Computed values

[GGA-PBE] Hf2Mo2C3 [R3m], neutral Hf-on-Mo antisite (3-fold site), 28-atom simulation cell, with respect to the elemental phases: energy of formation = -0.83 eV
[PBE0@PBE] BiSb3Se3Te3 [Cm], 2D form, 2 monolayers: calculated band-gap energy = 1.18 eV
[DFT-LDA] LaAuSb2(100) surface [P4/nmm], 4.4 Å thick film: average nearest-neighbor distance ⟨dNN⟩ = 2.822 Å, z_max − z_min of the slab's atomic positions = 2.976 Å, smallest interatomic separation = 2.650 Å
[SevenNet-0 (machine-learned potential)] zinc-blende GaN(110) surface, 7.9 Å thick film: surface energy σ = 1.58 J m-2
[MACE-MPA-0 (machine-learned potential)] Ir3Pd [Pm-3m]: bulk modulus K = 328 GPa
[DFT-LDA] Li2PtF6(001) surface [P4_2/mnm], 4.6 Å thick film: surface energy σ = 0.60 J m-2
[GGA-PBEsol] GeSiO4 [Cmmm], In substituting for Ge, under +1.6% of biaxial strain in the (001) plane ({001} on the underlying tetragonal axes), 1 in 4 (remark: doubtful: it includes the strain energy of another functional's geometry): substitution energy E_sub = 3.07 eV
[PBE0@PBE] LiAgCl2 [R-3m]: calculated minimum direct energy gap = 5.384 eV
[HSE06@PBE] BAs [P3m1], 2D form, 2 monolayers: calculated band-gap energy = 1.10 eV; vs lab value: bulk BAs (cubic (zinc blende), F-43m): band gap = 1.82 eV (single crystal, 300 K, UV-visible absorption)
[GGA-PBE] tetragonal BaFe2As2(101) surface, 3.7 Å thick film (remark: doubtful): D(E) averaged from about 0.2 eV below to about 0.2 eV above EF = 0.875 states/eV per atom
[GGA-PBE] Cs [Im-3m]: mean atomic volume = 83.9 Å³/atom; vs lab value: volume = 110.45 Å³/atom (5 K, diffraction)
[GGA-PBE] BaSrCa2Ti4O12 [I4/mmm]: calculated band-gap energy = 1.85 eV
[PBEsol+D3(BJ)] GaS [R-3m], 2D form, 4 monolayers: CBM depth below vacuum = 4.14 eV
[GGA-PBEsol] LaSc3Co4Te4 [P-43m] (remark: doubtful): hole conductivity effective mass (directional harmonic mean) = 0.367 m_e
[DFT-LDA] BaSr2Co3O6 [C2]: density ρ = 5.715 g cm⁻³, average nearest-neighbor distance ⟨dNN⟩ = 1.997 Å, unit cell dimension a = 9.568 Å, unit-cell parameter b = 5.479 Å, lattice parameter c = 6.488 Å, angle β between the conventional lattice vectors a and c = 90.81 degrees
[PBE+D3(BJ)] β-InSe, 2D form, 3 monolayers: conduction-band effective mass = 0.14 m_e
[GFN1-xTB (tight binding)] SiGe [Iba2], neutral Si-site vacancy, 32-atom simulation cell: D(E) averaged from about 0.4 eV below to about 0.4 eV above EF = 0.305 states/eV per atom
[GGA-PBEsol] Zn3S2Se [P3m1], neutral Zn self-interstitial, 36-atom simulation cell, with respect to the elemental phases: energy of formation = 2.95 eV
[GGA-PBEsol] GeSi3O8 [C2], B-for-Si substitution (site 1 of 2), on 1 of 6 sublattice sites: M_tot per cell = 1 μB, largest atomic spin magnetic moment = 0.200 μB
[PBE+D3(BJ)] BiPTa2O4S4 [Cm], 2D form, layer count 1 (remark: doubtful): ionization potential = 6.32 eV
[r²SCAN] Li4H8O4I3Cl [Pm]: calculated band-gap energy = 4.29 eV
[AM05] TlGaTeSe [Ama2]: calculated width of the largest electronic gap close to EF = 0.521 eV, calculated HOMO-LUMO gap = 0.521 eV
[GGA-PBEsol] V2N3(10-10) surface [P-3m1], 4.8 Å thick film: average nearest-neighbor distance ⟨dNN⟩ = 1.657 Å, z_max − z_min of the slab's atomic positions = 3.441 Å, smallest interatomic separation = 1.269 Å
[GGA-PBE] CoNiAl2, (110) slab, thickness of about 10 Å, with substitution of the outermost Al by Mn: work function Φ = 4.75 eV
[DFT-LDA] YNi2Ge2 [I4/mmm], neutral Y-site vacancy, 25-atom simulation cell: D(E) averaged from about 0.4 eV below to about 0.4 eV above EF = 0.697 states/eV per atom
[GGA-PBE] CSi3 [R3m]: D(E) averaged from about 0.2 eV below to about 0.2 eV above EF = 0.227 states/eV per atom, average band velocity magnitude at EF = 8.108 10⁵ m/s
[SCAN] NbSiC2 [Pm], Ta-for-Nb substitution (site 1 of 5), dopant: Ta, 20%: D(E) averaged from about 0.4 eV below to about 0.4 eV above EF = 0.285 states/eV per atom
[GGA-PBEsol] Si5CGe4 [R3m], (11-20) surface, 3.8 Å film: CBM depth below vacuum = 4.52 eV
[GGA-PBEsol] CuP2 [P21/c], Ag substituting for Cu, 1 in 8: substitution energy E_sub = 0.54 eV
[r²SCAN] Ge3N4 [P31c], neutral N-site vacancy (site 2 of 4), 28-atom simulation cell: M_tot per cell = 0.999 μB, largest atomic spin magnetic moment = 0.137 μB
[GGA-PBE] InGaO3 [Cm]: unit cell dimension a = 12.89 Å, unit-cell parameter b = 3.276 Å, lattice parameter c = 6.138 Å, density ρ = 6.076 g cm⁻³, average nearest-neighbor distance ⟨dNN⟩ = 1.966 Å, angle β between the conventional lattice vectors a and c = 101.2 degrees
[GGA-PBE] InSi2TaO8 [I-4m2], Ti-for-In substitution, on 1 of 4 sublattice sites: substitution energy E_sub = -2.87 eV